First-principles data

## YNbO4 [P21/c]
PBEsol results
lattice constant a: 5.810 Å
lattice constant b: 4.955 Å
lattice constant c: 5.764 Å
density: 5.253 g/cm³
mean distance to the nearest neighbour: 2.004 Å
β of the conventional cell: 110.5 °
observed: YNbO4 (β-fergusonite, C2/c): density 5.57 g/cm³ (calculated from cell)

## V13MnCo12 [R-3m]
PBE results
lattice constant a: 4.680 Å
lattice constant c: 48.69 Å

## CdZnO2 [P3m1], -1% biaxial strain in the (0001) plane
r2SCAN results
lattice constant a: 3.361 Å
lattice constant c: 22.76 Å
density: 6.258 g/cm³
mean distance to the nearest neighbour: 2.039 Å
shortest distance from O to its first shell of neighbours: 1.938 Å
longest distance from O to its first shell of neighbours: 2.207 Å

## Ga2Al3P2As3 [Imm2]
PBE results
lattice constant a: 3.992 Å
lattice constant b: 19.95 Å
lattice constant c: 5.643 Å
density: 3.748 g/cm³
mean distance to the nearest neighbour: 2.420 Å
shortest distance from As to its first shell of neighbours: 2.469 Å

## chalcopyrite CuGaSe2 [I-42d], (001)-plane biaxial strain: -1.2%
r2SCAN results
lattice constant a: 5.543 Å
lattice constant c: 11.25 Å
density: 5.594 g/cm³
mean distance to the nearest neighbour: 2.405 Å
shortest distance from Ga to its first shell of neighbours: 2.427 Å
longest distance from Ga to its first shell of neighbours: 2.427 Å
observed: unstrained CuGaSe2 (I-42d): a = 5.618 Å; unstrained CuGaSe2 (chalcopyrite, I-42d): density 5.57 g/cm³ (X-ray density, X-ray diffraction)

## BaSrTi2O6 [P4/mmm], -0.75% uniaxial strain along [001]
PBE results
lattice constant a: 3.990 Å
lattice constant c: 7.901 Å
density: 5.501 g/cm³
mean distance to the nearest neighbour: 2.140 Å
shortest distance from Ba to its first shell of neighbours: 2.821 Å
longest distance from Ba to its first shell of neighbours: 2.850 Å

## MnFe6Pt [P4/mmm], +0.5% strain applied along the [110] axis
PBEsol results
lattice constant a: 4.044 Å
lattice constant c: 5.737 Å
density: 10.35 g/cm³
mean distance to the nearest neighbour: 2.458 Å
shortest distance from Mn to its first shell of neighbours: 2.523 Å
longest distance from Mn to its first shell of neighbours: 2.523 Å

## TiTa2NbN4 [P2/m], at 3 GPa
r2SCAN results
lattice constant a: 5.316 Å
lattice constant b: 3.075 Å
lattice constant c: 5.362 Å
density: 11.21 g/cm³
mean distance to the nearest neighbour: 2.163 Å
shortest distance from Ta to its first shell of neighbours: 2.150 Å

## Pt4S3Se3Te2 [Pm], -1.6% strain applied along the [010] axis
PBEsol results
lattice constant a: 5.137 Å
lattice constant b: 3.689 Å
lattice constant c: 13.03 Å
density: 9.206 g/cm³
mean distance to the nearest neighbour: 2.466 Å
shortest distance from Pt to its first shell of neighbours: 2.391 Å

## CoNiO4 [R-3m], -1.5% strain applied along the [11-20] axis
PBE+D3(BJ) results
lattice constant a: 2.810 Å
lattice constant c: 26.80 Å
density: 4.987 g/cm³
mean distance to the nearest neighbour: 1.868 Å
shortest distance from Co to its first shell of neighbours: 1.865 Å
longest distance from Co to its first shell of neighbours: 1.876 Å

## InGaTeSe [P2/m], +1.6% strain applied along the [001] axis
r2SCAN results
lattice constant a: 7.156 Å
lattice constant b: 4.156 Å
lattice constant c: 10.50 Å
density: 6.238 g/cm³
mean distance to the nearest neighbour: 2.878 Å
shortest distance from Se to its first shell of neighbours: 2.825 Å

## AcN [P63mc], (0001)-plane biaxial strain: -0.75%
r2SCAN results
lattice constant a: 4.254 Å
lattice constant c: 6.355 Å
density: 8.037 g/cm³
mean distance to the nearest neighbour: 2.534 Å
shortest distance from N to its first shell of neighbours: 2.534 Å
longest distance from N to its first shell of neighbours: 2.553 Å

## Mn6FeNi7 [P4/mmm]
PBE results
lattice constant a: 2.930 Å
lattice constant c: 20.09 Å
density: 7.664 g/cm³
mean distance to the nearest neighbour: 2.516 Å
shortest distance from Fe to its first shell of neighbours: 2.476 Å
longest distance from Fe to its first shell of neighbours: 2.476 Å

## CsInO2 [P63/mmc], at 8 gigapascals
PBEsol results
lattice constant a: 3.343 Å
lattice constant c: 12.85 Å
density: 7.469 g/cm³
mean distance to the nearest neighbour: 2.380 Å
shortest distance from Cs to its first shell of neighbours: 2.869 Å
longest distance from Cs to its first shell of neighbours: 2.869 Å

## Ti4CN3 [C2/m]
PBE results
lattice constant a: 10.02 Å
lattice constant b: 3.016 Å
lattice constant c: 5.226 Å
density: 5.242 g/cm³
mean distance to the nearest neighbour: 2.123 Å
β of the conventional cell: 99.99 °

## Pd5CoSi2Ge [Amm2]
PBEsol results
lattice constant a: 3.580 Å
lattice constant b: 11.11 Å
lattice constant c: 6.201 Å
density: 9.690 g/cm³
mean distance to the nearest neighbour: 2.381 Å
shortest distance from Ge to its first shell of neighbours: 2.349 Å

## T2-MgAl2C2
PBEsol results
lattice constant a: 3.376 Å
lattice constant c: 5.770 Å
density: 2.983 g/cm³
mean distance to the nearest neighbour: 2.102 Å
shortest distance from Mg to its first shell of neighbours: 2.492 Å
longest distance from Mg to its first shell of neighbours: 2.806 Å
observed: a = 3.368 Å

## Ca4GeBr4 [P-43m]
PBEsol results
lattice constant a: 6.776 Å
density: 2.949 g/cm³
mean distance to the nearest neighbour: 2.912 Å

## LuTaO4 [Pc]
PBE results
lattice constant a: 5.188 Å
lattice constant b: 5.109 Å
lattice constant c: 5.590 Å
density: 9.450 g/cm³
mean distance to the nearest neighbour: 1.968 Å
β of the conventional cell: 95.07 °
observed: LuTaO4 (phase not stated): density 9.75 g/cm³

## Co3Cu3Sn2 [R-3m]
PBEsol results
lattice constant a: 4.173 Å
lattice constant c: 20.86 Å
density: 9.576 g/cm³
mean distance to the nearest neighbour: 2.522 Å

## EuGe2 [P6/mmm]
LDA results
lattice constant a: 4.281 Å
lattice constant c: 4.024 Å
density: 7.728 g/cm³
mean distance to the nearest neighbour: 2.710 Å
shortest distance from Eu to its first shell of neighbours: 3.187 Å
longest distance from Eu to its first shell of neighbours: 3.187 Å
observed: EuGe2 (hexagonal, EuGe2 type, P-3m1): density 6.67 g/cm³ (pycnometry)

## MnSiO4 [Cmmm]
PBE results
lattice constant a: 6.164 Å
lattice constant b: 6.185 Å
lattice constant c: 2.756 Å
density: 4.647 g/cm³
mean distance to the nearest neighbour: 1.815 Å
shortest distance from Mn to its first shell of neighbours: 1.872 Å

## HfZr2VN4 [P4mm]
PBE results
lattice constant a: 3.192 Å
lattice constant c: 8.969 Å
density: 8.504 g/cm³
mean distance to the nearest neighbour: 2.174 Å

## InGaAlN3 [P3m1]
PBEsol results
lattice constant a: 3.268 Å
lattice constant c: 16.07 Å
density: 5.668 g/cm³
mean distance to the nearest neighbour: 1.960 Å
shortest distance from N to its first shell of neighbours: 1.887 Å
longest distance from N to its first shell of neighbours: 2.188 Å

## Ag2Mn2B2O7 [P-31c]
PBE+U results
lattice constant a: 5.108 Å
lattice constant c: 15.34 Å

## MgZn3O4 [Pmm2], at 20 gigapascals
PBEsol results
lattice constant a: 3.134 Å
lattice constant b: 6.233 Å
lattice constant c: 4.334 Å
density: 5.580 g/cm³
mean distance to the nearest neighbour: 1.896 Å
shortest distance from Mg to its first shell of neighbours: 1.883 Å

## GeSi3C4 [R3m], at 5 GPa
PBEsol results
lattice constant a: 2.907 Å
lattice constant c: 34.78 Å
density: 4.011 g/cm³
mean distance to the nearest neighbour: 1.817 Å
shortest distance from C to its first shell of neighbours: 1.744 Å
longest distance from C to its first shell of neighbours: 1.974 Å

## TiMo7 [C2/m]
LDA results
lattice constant a: 5.396 Å
lattice constant b: 8.799 Å
lattice constant c: 5.372 Å
density: 9.937 g/cm³
mean distance to the nearest neighbour: 2.677 Å
β of the conventional cell: 109.5 °

## ScGe2SbTe5 [P3m1], (0001)-plane biaxial strain: -2%
rev-vdW-DF2 results
lattice constant a: 4.130 Å
lattice constant c: 17.34 Å
density: 6.161 g/cm³
mean distance to the nearest neighbour: 2.911 Å
shortest distance from Te to its first shell of neighbours: 2.870 Å
longest distance from Te to its first shell of neighbours: 3.254 Å

## Na3SbAs2Cl2 [Fmm2]
PBEsol results
lattice constant a: 9.107 Å
lattice constant b: 11.98 Å
lattice constant c: 6.920 Å
density: 3.620 g/cm³
mean distance to the nearest neighbour: 2.761 Å
shortest distance from Na to its first shell of neighbours: 2.816 Å

## h-BN [P63/mmc], +2% biaxial strain in the (0001) plane
rev-vdW-DF2 results
lattice constant a: 2.560 Å
lattice constant c: 6.569 Å
density: 2.210 g/cm³
mean distance to the nearest neighbour: 1.478 Å
shortest distance from B to its first shell of neighbours: 1.478 Å
longest distance from B to its first shell of neighbours: 1.478 Å
observed: unstrained BN (P63/mmc): a = 2.504, c = 6.66 Å; unstrained BN (hexagonal, P63/mmc): density 2.28 g/cm³

## KCrF3 [C2/m], (001)-plane biaxial strain: -1.6%
PBE results
lattice constant a: 7.888 Å
lattice constant b: 8.611 Å
lattice constant c: 5.893 Å
density: 3.282 g/cm³
mean distance to the nearest neighbour: 2.146 Å
shortest distance from F to its first shell of neighbours: 1.983 Å
observed: KCrF3 (monoclinic perovskite (I112/m), C2/m): a = 5.807, b = 5.814, c = 8.587 Å (10 K, I112/m setting, neutron powder diffraction, on the paper's own axes)